PET-OMat-S (machine-learned potential) gives B20 CoSi [P2₁3] a shear modulus (Hill average) of 116.1 GPa, a Young's modulus (Hill average) of 295.8 GPa, an elastic constant C11 of 361.7 GPa, an elastic constant C12 of 146.0 GPa, an elastic constant C44 of 122.0 GPa and a Poisson's ratio (Hill average) of 0.274. When CoSi (P213) is measured, the C11 is 354.3 GPa (single crystal, 6.5 K, sound velocities), the C12 is 131.3 GPa (single crystal, 300 K) and the C44 is 118.5 GPa (single crystal, 6.5 K, sound velocities).
PET-OMAD-S (machine-learned potential) predicts that TaMo₂B₆ [P6/mmm] has a shear modulus (Hill average) of 170.5 GPa, a Young's modulus (Hill average) of 423.0 GPa, an elastic constant C11 of 556.6 GPa, an elastic constant C12 of 120.2 GPa, an elastic constant C13 of 193.1 GPa and an elastic constant C33 of 350.2 GPa.
PET-MAD-S 1.6 (machine-learned potential) gives ScTaP₂ [P6₃/mmc] a shear modulus (Hill average) of 77.20 GPa, a Young's modulus (Hill average) of 194.7 GPa, an elastic constant C11 of 229.2 GPa, an elastic constant C12 of 82.11 GPa, an elastic constant C13 of 101.0 GPa and an elastic constant C33 of 194.9 GPa.
PET-MAD-S 1.6+D3(BJ) (machine-learned potential) predicts that akimotoite (MgSiO3) [R-3] has a shear modulus (Hill average) of 137.9 GPa, a Young's modulus (Hill average) of 338.7 GPa, an elastic constant C11 of 460.0 GPa, an elastic constant C12 of 141.2 GPa, an elastic constant C13 of 74.38 GPa and an elastic constant C33 of 384.6 GPa. When MgSiO3 (R-3) is measured, the shear modulus is 131 GPa (single crystal, Brillouin spectroscopy), the C11 is 472 GPa (ilmenite structure, 298 K), the C12 is 168 GPa (ilmenite, single crystal), the C13 is 70 GPa (ilmenite, single crystal) and the C33 is 382 GPa (ilmenite, single crystal). When MgSiO3 (phase not stated) is measured, the Young's modulus is 90 GPa (ceramic).
SevenNet-0 (machine-learned potential) predicts that TaNb₂C₃ [Cm] has a shear modulus (Hill average) of 88.25 GPa, a Young's modulus (Hill average) of 241.5 GPa, an energy relative to the C2/m order with 44% unlike pairs of -0.368 meV/atom, a Poisson's ratio (Hill average) of 0.368, a longitudinal speed of sound in a polycrystal of 6.561 km/s and a transverse speed of sound in a polycrystal of 2.997 km/s.
MACE-MPA-0+D3(BJ) (machine-learned potential) gives ScN [P63mc] (on the lattice of InN) a shear modulus (Hill average) of 38.95 GPa, a Young's modulus (Hill average) of 98.95 GPa, an elastic constant C11 of 141.0 GPa, an elastic constant C12 of 57.26 GPa, an elastic constant C13 of 47.93 GPa and an elastic constant C33 of 83.65 GPa.
SevenNet-0 (machine-learned potential) predicts that ScTaO₄ [P2₁/c] has a shear modulus (Hill average) of 68.21 GPa, a Young's modulus (Hill average) of 179.9 GPa, a Poisson's ratio (Hill average) of 0.319, a longitudinal speed of sound in a polycrystal of 6.199 km/s, a transverse speed of sound in a polycrystal of 3.197 km/s and an elastic Debye temperature of 465.2 K.
PBE gives cubic CaTiO₃ [Pm-3m] a shear modulus (Hill average) of 103.9 GPa, a Young's modulus (Hill average) of 260.6 GPa, an elastic constant C11 of 333.2 GPa, an elastic constant C12 of 98.27 GPa and an elastic constant C44 of 95.71 GPa. Measurements on CaTiO3 (perovskite, Pnma) find a shear modulus of 104 GPa.